Simulation summary

According to PET-OMAD-S (machine-learned potential), MgScGe2 (space group Amm2) (+1.6% biaxial strain in the (001) plane) has an atomic volume of 19 Å³/atom. According to PET-OMat-S (machine-learned potential), BGaIn₃N₅ (space group No. 160) has an atomic volume of 13 Å³/atom. According to PBEsol, sodium ferrite (NaFeO₂) (space group No. 12) has an atomic volume of 10 Å³/atom. When NaFeO2 (Pna21) is measured, the volume is 13.60 Å³/atom (diffraction). At the PBEsol level, Cr3AlB4 (space group Pmmm) (-1.5% uniaxial strain along [010]) shows an atomic volume of 8 Å³/atom. Experiment gives unstrained Cr3AlB4 (Pmmm) a volume of 8.83 Å³/atom (diffraction). At the optB88-vdW level, the tantalum vanadium carbide TaVC₂ (space group No. 186) (external pressure of 5 GPa) shows an atomic volume of 12 Å³/atom. At the PBE level, Tm2VCo5B2 (space group P4/mbm) shows an atomic volume of 12 Å³/atom. At the MACE-MPA-0 (machine-learned potential) level, dolomite-type MgCdC2O6 (space group R-3) shows an atomic volume of 11 Å³/atom. Experiment gives it a volume of 10.30 Å³/atom (diffraction). According to r2SCAN, the scandium indium hafnium nitride Sc₂InHf₂N₅ (space group No. 166) (external pressure of 3 GPa) has an atomic volume of 13 Å³/atom. According to rigid-ion Morse (force field), Fe2TiO5 (space group Cmcm) (+3% biaxial strain in the (100) plane) has an atomic volume of 11 Å³/atom. Experiment gives unstrained Fe2TiO5 (Cmcm) a volume of 11.32 Å³/atom (diffraction). According to PBEsol, L12 AuCu₃ has an atomic volume of 13 Å³/atom. Experiment gives it a volume of 13.08 Å³/atom (diffraction). According to LDA, CoNiCu (space group P3m1) (-1.5% biaxial strain in the (10-10) plane) has an atomic volume of 10 Å³/atom. At the PBEsol level, germanium dioxide (GeO₂) (space group No. 15) shows an atomic volume of 16 Å³/atom. Experimentally, GeO2 (P42/mnm) has a volume of 9.26 Å³/atom (diffraction).